| Crystal | Symmetry | System | Method | Remark | Result | lab value |
|---|---|---|---|---|---|---|
| MoW2N3 | P-6m2 | B_N defect (next to 6 W), on 1 of 12 sublattice sites | rVV10 | - | N(E) within ~0.4 eV of E_F 0.483 states/eV per atom | - |
| Rh3MnCa2 | R-3m | neutral Rh_Mn defect, periodic cell with 36 atoms | r2SCAN meta-GGA | - | N(E) within ~0.4 eV of E_F 0.662 states/eV per atom; spin polarization around the Fermi energy 0.68 %; total magnetic moment per cell 3.772 μB; highest spin magnetic moment among all atomic sites 3.657 μB | - |
| Bi2GaZr3Hf3 | P-62m | - | SCAN | - | N(E) within ~0.4 eV of E_F 0.400 states/eV per atom | - |
| Sn6Mn6Zr | P6/mmm | - | DFT (PBEsol) | - | N(E) within ~0.4 eV of E_F 0.560 states/eV per atom; spin polarization around the Fermi energy 0.36 %; highest spin magnetic moment among all atomic sites 2.297 μB | ordered moment 2.11 μB (powder, for Mn, 2 K, neutron diffraction) |
| TiNi2Te3 | P21/m | Hf substituting for Ti, 1 in 4 | r2SCAN+rVV10+SOC | - | N(E) within ~0.4 eV of E_F 0.755 states/eV per atom | - |
| GaZnAg | P3m1 | Al_Ga defect, on 1 of 9 sublattice sites | DFT-LDA | doubtful | N(E) within ~0.4 eV of E_F 0.336 states/eV per atom | - |
| 1T-NbS2 | P-3m1 | Li substituting for Nb, 1 in 9 | BEEF-vdW | - | N(E) within ~0.4 eV of E_F 0.413 states/eV per atom | - |
| Ga3Ni9BC2 | P-3m1 | - | DFT (PBEsol) | - | N(E) within ~0.4 eV of E_F 0.545 states/eV per atom | - |